First-principles data

formula  symmetry  case  method  remark  result  experiment
Hf2N2ClBr  R3m, No. 160  two-dimensional structure, 3-layer  LDA  doubtful  ionization potential 5.66 eV  -
(11-20)-oriented SnCdP2 surface  R3m, No. 160  thickness t = 6.3 Å  PBEsol+D3(BJ)  doubtful: it includes the strain energy of another functional's geometry  surface energy 0.83 J/m²  -
MoHfSe3Te  P3m1, No. 156  chromium atom occupying a molybdenum lattice site (CrMo), 1 in every 4 substituted  rev-vdW-DF2  doubtful  density of states within about 0.4 eV of the Fermi level 0.459 states/eV per atom  -
TaTiO4  Cmmm, No. 65  -  PBEsol  -  lattice constant a 6.619 Å; lattice constant b 6.748 Å; lattice constant c 2.983 Å; density 7.299 g/cm³; mean distance to the nearest neighbour 1.997 Å; mean distance from Ta to its 6 nearest neighbours 2.012 Å  -
ordered Ge0.75Si0.25O2  C2/m, No. 12  bismuth atom occupying a germanium lattice site (BiGe) (site 1 of 2), 1 in every 9 substituted  SevenNet-0 (machine-learned potential)  -  substitution energy 3.91 eV  -
Pt3Cu2La  Cmmm, No. 65  -  PBE  doubtful: it includes the strain energy of another functional's geometry  energy of mixing from LaCu5 and LaPt5 in the P6/mmm structure -119.2 meV/atom  -
B2 AuMg  -  -  PBEsol  -  volume 17.3 Å³ per atom  volume = 17.48 Å³/atom (diffraction)
(110)-oriented B2 PdMn surface  Pm-3m, No. 221  thickness t = 8.7 Å  LDA (VWN)  not the ground state  calculated band gap 0.00 eV  bulk PdMn (P4/mmm): band gap = 0 eV (metallic, no gap)